| Crystal | Space group | System | Theory | Result | lab value |
|---|---|---|---|---|---|
| Al4CdAs2P2S | Pm, no. 6 | +0.75% biaxial strain in the (001) plane | DFT-HSE06 | computed lowest direct band-gap energy E_dir 2.377 eV; total energy per atom referenced to zero strain 1.213 meV atom⁻¹; mean in-plane stress (negative in compression) 1.217 GPa | - |
| BaGe4O9 | P321, no. 150 | - | DFT-HSE06 | computed lowest direct band-gap energy E_dir 5.225 eV | - |
| SiC2N4 | Pn-3m, no. 224 | +3.6% biaxial strain in the (111) plane | DFT-HSE06 | computed lowest direct band-gap energy E_dir 5.594 eV; 50th-percentile optical transition energy 8.054 eV; mean in-plane stress (negative in compression) 2.848 GPa | - |
| orthorhombic antiperovskite Sr3SiO | - | +1.5% shear strain between [100] and [010] | DFT-HSE06 | computed lowest direct band-gap energy E_dir 0.839 eV | unstrained Sr3SiO (Pnma): band gap = 0.84 eV (powder, diffuse reflectance) |